GdHg (Pm-3m): theory against experiment

Lattice constant a
- calculated, PBEsol: 3.691 Å
- measured: 3.719 Å (CsCl type, 298 K)

Volume
- calculated, PBE: 26.73 Å³/atom
- calculated, PBEsol: 25.15 Å³/atom
- calculated, CHGNet 0.3.0 (machine-learned potential): 26.72 Å³/atom
- calculated, r2SCAN: 25.96 Å³/atom
- measured: 25.72 Å³/atom (diffraction)